DFT results

[DFT (PBEsol)] antiperovskite Sr3NSb: cell volume per atom = 27.2 Å³/atom
[PET-MAD-S 1.6 (machine-learned potential)] C (space group Fd-3m), -1% biaxial strain in the (001) plane: cell volume per atom = 5.5 Å³/atom [expt.: unstrained C (Fd-3m): volume = 5.67 Å³/atom (diffraction)]
[PET-OMat-S (machine-learned potential)] AlBP2 (space group P3m1), -1.5% uniaxial strain along [1-100]: cell volume per atom = 16.0 Å³/atom
[MS2] KO3Cl phase II: cell volume per atom = 16.7 Å³/atom [expt.: KO3Cl (P21/m): volume = 17.05 Å³/atom (diffraction)]
[PET-OMAD-S (machine-learned potential)] La2AsP (space group No. 123): cell volume per atom = 28.1 Å³/atom
[Stillinger-Weber (force field)] ZnCdTe2 (space group No. 156): cell volume per atom = 31.0 Å³/atom
[AM05] LaRbO2 (space group No. 166), at 5 GPa: cell volume per atom = 18.4 Å³/atom [expt.: LaRbO2 (R-3m) at ambient pressure: volume = 19.82 Å³/atom (diffraction)]
[DFT (PBEsol)] HgSrO2 (space group No. 166): cell volume per atom = 20.1 Å³/atom [expt.: HgSrO2 (P3221): volume = 20.14 Å³/atom (diffraction)]
[MS2] rock-salt SrTe (space group Fm-3m), at 2 GPa: cell volume per atom = 35.6 Å³/atom
[DFT (PBEsol)] Heusler AlCu2Hf (space group No. 225): cell volume per atom = 14.4 Å³/atom
[SevenNet-l3i5 (machine-learned potential)] Cu3LaAl2O6 (space group C2/m): cell volume per atom = 12.4 Å³/atom
[PET-OMat-S (machine-learned potential)] half-Heusler PtScSb: cell volume per atom = 21.7 Å³/atom
[DFT (PBEsol)] GaBAs2 (space group No. 115): cell volume per atom = 17.8 Å³/atom
[DFT (PBEsol)] SiGe (space group No. 164), under uniaxial strain of +3.6% in the [0001] direction: cell volume per atom = 21.8 Å³/atom
[MACE-MPA-0+D3(BJ) (machine-learned potential)] B1 barium sulfide: cell volume per atom = 32.8 Å³/atom [expt.: volume = 32.58 Å³/atom (diffraction)]
[PBE+D3(BJ)] 3C-SiC (space group F-43m), -2.4% uniaxial strain along [110]: cell volume per atom = 10.1 Å³/atom [expt.: unstrained SiC (F-43m): volume = 10.35 Å³/atom (diffraction)]